Calculations on orthorhombic Sc3SiS2 (space group Immm, no. 71) (+1% biaxial (001) strain at constant perpendicular cell length) with r²SCAN yield an electronic density of states near the Fermi level (within about 0.2 eV) of 0.299 states/eV per atom, a strain energy per atom of 2.645 meV atom⁻¹ and an average in-plane normal stress (+ tensile, − compressive) of 2.203 GPa. With HSE06+D3(BJ), we obtain for orthorhombic V2Se5 (space group Pmmn, no. 59) a calculated bandgap energy of 0.8 eV. With optPBE-vdW, we obtain for monoclinic WPO5 (space group C2/c, no. 15) (remark: doubtful: it includes the strain energy of another functional's geometry) an enthalpy of formation of -2.2 eV per atom. With PBEsol, we obtain for α-AuTi (+1.6% strain applied along the [001] axis) an electronic density of states near the Fermi level (within about 0.2 eV) of 0.506 states/eV per atom, an average electron speed at the Fermi level of 4.078 10⁵ m/s, a strain energy per atom of 1.471 meV atom⁻¹ and a uniaxial stress (tension positive) of 1.740 GPa. Calculations on triclinic GaSeTe (space group P1, no. 1) with PBEsol yield a calculated lowest direct band-gap energy E_dir of 0.565 eV. With rev-vdW-DF2, we obtain for CrS2 (space group Fd-3m) an enthalpy of formation of -0.7 eV per atom. With WC, we obtain for tetragonal CuLaF4 (space group P4/mmm, no. 123) a cell volume per atom of 14 A^3/atom. Calculations on orthorhombic MoCrHf2N2 (space group Amm2, no. 38) with HSE06 (remark: doubtful) yield a degree of spin polarisation around E_F of 16.90 %. Calculations on orthorhombic TiCu2MgTe4 (space group Pmm2, no. 25) with PBEsol yield a cell volume per atom of 28 A^3/atom. Calculations on monoclinic KCs2HS2O8 (space group C2/m, no. 12) with MACE-MPA-0 (machine-learned potential) yield a bulk modulus B_0 of 20 GPa. With HSE06, we obtain for rhombohedral Zr3PtS6Se2 (space group R-3m, no. 166) a lattice parameter along the a axis of 7.498 Å, a length of lattice vector c of 17.24 Å, a density of 4.860 g/cc, an average nearest-neighbour interatomic distance of 2.502 Å, a shortest Se–neighbor distance in the first coordination shell of 2.680 Å and a longest center-to-vertex distance in the Se coordination polyhedron of 2.680 Å. With PBEsol, we obtain for hexagonal IrSr3 (space group P6_322, no. 182) a wavenumber of the lowest-lying optical phonon at the Brillouin zone centre (negative if imaginary) of 52.94 cm-1. Calculations on triclinic C8H5ClN4 (space group P-1, no. 2) ((001) in-plane biaxial strain of +1%) with r2SCAN+D3(BJ) yield a lattice parameter along the a axis of 3.728 Å, a unit cell dimension b of 9.973 Å, a length of lattice vector c of 11.21 Å, a density of 1.592 g/cc, an average nearest-neighbour interatomic distance of 1.219 Å and a shortest C–neighbor distance in the first coordination shell of 1.081 Å. As measured, C8H5ClN4 (P-1) has a = 3.755, b = 10.098, c = 11.314 Å (187 K, X-ray diffraction, on the paper's own axes). With HSE06, we obtain for rhombohedral Pb4MgS4Se (space group R3m, no. 160) a calculated bandgap energy of 0.8 eV. Calculations on monoclinic GaCaF5 (space group C2/m, no. 12) with PBEsol (remark: doubtful: it relaxed to a cell whose proportions differ from the given one's by over 8%) yield a directionally averaged hole effective mass (harmonic mean) of 6.534 m_0. Calculations on MnFe (space group Pm-3m) with PBEsol+SOC yield an electronic density of states near the Fermi level (within about 0.2 eV) of 1.151 states/eV per atom, a max. atomic spin moment m_s of 1.625 μ_B, a largest orbital moment magnitude on any atom of 0.033 μ_B and an energy relative to the CuPt-type phase of 60.71 meV atom⁻¹. Calculations on monoclinic Pd4NiSe (space group C2/m, no. 12) with HSE06 (remark: doubtful: it includes the strain energy of another functional's geometry) yield an enthalpy of formation of -0.1 eV per atom. With SevenNet-0 (machine-learned potential), we obtain for Mn6S4SeTe (space group Cm) (+1% uniaxial strain along [001]) (remark: not the ground state) a strain energy per atom of 0.333 meV atom⁻¹ and a uniaxial stress (tension positive) of 0.442 GPa. With rev-vdW-DF2, we obtain for tetragonal NbSr2O4 (space group I4/mmm, no. 139) a cell volume per atom of 15 A^3/atom. With PET-OMAD-S (machine-learned potential), we obtain for hexagonal GaLiC (space group P6_3/mmc, no. 194) a wavenumber of the lowest-lying optical phonon at the Brillouin zone centre (negative if imaginary) of 74.63 cm-1. With vdW-DF-cx, we obtain for trigonal PdCsO6Br (space group P312, no. 149) (+2.25% biaxial (11-20) strain at constant perpendicular cell length) a strain energy per atom of 6.231 meV atom⁻¹ and an average in-plane normal stress (+ tensile, − compressive) of 2.675 GPa. Calculations on monoclinic HgCu2GeSeTe3 (space group Cm, no. 8) ((001) in-plane biaxial strain of +2.4%) with PBEsol yield a cell volume per atom of 27 A^3/atom. Calculations on rhombohedral RuFeCa3O8 (space group R3m, no. 160) with r²SCAN yield an enthalpy of formation of -2.1 eV per atom. Calculations on Mn7Pd9 (space group I4/mmm) with PBEsol (remark: not the ground state) yield an electronic density of states near the Fermi level (within about 0.4 eV) of 0.485 states/eV per atom, a degree of spin polarisation around E_F of -19.83 % and a max. atomic spin moment m_s of 3.897 μ_B.